Simulation summary

crystal & space group & case & expt. & theory & remark & result \\
\hline
Ir$_2$CuAl & Fm-3m & - & - & MACE-MPA-0 (machine-learned potential) & without LO-TO splitting & highest-frequency Γ mode without LO–TO splitting 292 1/cm \\
AgCd$_2$AlTe$_4$ & I-42m & under an applied pressure of 3 GPa & - & PBEsol & - & volume per atom 30.2 Å^3/atom \\
rock-salt CaO & Fm-3m & +1% biaxial strain in the (110) plane & unstrained CaO (Fm-3m): volume 13.97 Å³/atom (293 K, diffraction) & rigid-ion Morse (force field) & - & volume per atom 13.8 Å^3/atom \\
Ti$_6$PtAg & Pm-3 & - & - & PBEsol & - & electron-phonon resistivity at 300 K 52.8 micro-ohm cm \\
L12 AuAg$_3$ & Pm-3m & - & - & PET-MAD-S 1.6 (machine-learned potential) & - & lowest optical phonon frequency at Γ (imaginary shown as negative) 90.51 1/cm \\
Ba$_2$TiMnSe$_6$ & P-3m1 & (0001) plane strained biaxially by +2.25% & - & HSE06 & not the ground state & volume per atom 27.1 Å^3/atom \\
Ga$_5$N$_4$Sb & Cm & - & - & MACE-MPA-0 (machine-learned potential) & - & bulk modulus 90 GPa \\
Au$_2$Ga & P6$_3$/mmc & - & - & HSE06 & - & formation energy from the elements -0.10 eV atom⁻¹ \\